* GaAlP$_2$ [#115], +0.5% biaxial strain in the (001) plane: GFN1-xTB (tight binding) (remark: without LO-TO splitting) highest-frequency Γ mode without LO–TO splitting 390 cm^-1
* BiVO$_4$ [#115]: WC formation energy from the elements -1.6 eV/atom
* Bi$_2$TeSe [#156]: HSE06@PBE (remark: doubtful: the step to a band edge, which was taken from another method's bands, may not hold here) computed E$_{gap}$ 0.4 eV
* MoV$_2$ [#227]: PBE bulk elastic modulus 212 GPa
* InTe [#12], -0.75% biaxial strain in the (001) plane: PBE+D3(BJ) volume per atom 31 Å³ per atom [experiment: unstrained InTe (Fm-3m): volume = 29.22 Å³/atom (diffraction)]
* SrCeO3 [P3m1], +2.4% biaxial strain in the (0001) plane, other dimensions held: PBE static dielectric constant ε$_0$ 44
* InAlN$_2$ [#156], +0.5% uniaxial strain along [0001]: PBE unit cell dimension a 3.337 Å, lattice parameter c 16.52 Å, D$_{calc}$ 5.308 g/cm^3, ⟨d$_{NN}$⟩ 1.984 Å, minimum first-shell coordination distance d$_{min}$ of Al 1.887 Å, longest Al–neighbour distance in the first coordination sphere 2.007 Å
* cubic double perovskite Ba$_2$BiTaO$_6$, +3% uniaxial strain along [111], other dimensions held: HSE06@PBE computed E$_{gap}$ 3.7 eV [experiment: Ba2BiTaO6 (R-3): band gap = 3.2 eV (film, 40 nm, optical absorption)]
* CuCo$_2$Ni [#25]: PBE volume per atom 11 Å³ per atom
* SiO$_2$ [#46]: HSE06@PBE computed minimum direct energy gap 7.718 eV [experiment: SiO2 (P42/mnm): optical gap = 8.75 eV (single crystal, 290 K, optical absorption threshold)]
* Pb3WO5BrCl [Cmcm], -3% biaxial strain in the (010) plane: rev-vdW-DF2 computed E$_{gap}$ 2.2 eV
* PtCu2Al [R3m]: PBEsol volume per atom 13 Å³ per atom
* ZrTiTaN$_3$ [#164], P-3m1 order with 33% unlike pairs: PBEsol DOS near E$_F$ (about ±0.4 eV) 0.394 states/eV per atom, energy difference ΔE with respect to the P3m1 ordered configuration -0.241 meV per atom
* SrCaNb$_2$O$_6$ [#121]: PBEsol formation energy from the elements -2.9 eV/atom
* Al$_2$PAs [#160], +2.4% biaxial strain in the (0001) plane, other dimensions held: HSE06@PBE computed minimum direct energy gap 2.633 eV
* Zr$_2$Si$_3$C$_2$Ge$_3$ [#160]: LDA (remark: doubtful: it includes the strain energy of another functional's geometry) formation energy from the elements 0.2 eV/atom
* YSc2InN4 [I4/mmm], -1.6% uniaxial strain along [110]: PBEsol computed minimum direct energy gap 0.576 eV
* NbMoS3Se [P3m1]: GFN1-xTB (tight binding) (remark: doubtful: it relaxed to a cell whose proportions differ from the given one's by over 8%) DOS near E$_F$ (about ±0.2 eV) 0.754 states/eV per atom, elastic stiffness c11 117.9 GPa, elastic stiffness c12 38.42 GPa, elastic stiffness c13 12.28 GPa, elastic stiffness c33 99.85 GPa, elastic stiffness c44 -1.92 GPa
* BaCl$_2$ [#189], -1.5% uniaxial strain along [11-20]: SevenNet-l3i5+D3(BJ) (machine-learned potential) frequency of the lowest Γ-point optical mode (negative values denote imaginary frequencies) 37.40 cm^-1
* SnPbO$_2$ [#36], +4.5% biaxial strain in the (001) plane, other dimensions held: vdW-DF-C09 computed minimum direct energy gap 1.476 eV
* 2H-WS$_2$ [#194]: optB88-vdW (remark: without LO-TO splitting) highest-frequency Γ mode without LO–TO splitting 425 cm^-1 [experiment: highest zone-centre phonon = 438 cm⁻¹ (at 300 K, by infrared reflectance, on a pressed pellet)]
* BaCaTi$_2$O$_6$ [#123]: PBEsol computed E$_{gap}$ 1.8 eV
* rhombohedral BaTiO3 [R3m], +1.6% uniaxial strain along [0001]: PBEsol (remark: doubtful) hole conductivity effective mass (directional harmonic mean) 1.176 m_e
* LiCdH$_2$ [#123], at 5 GPa: r²SCAN+D3(BJ) computed E$_{gap}$ 0.0 eV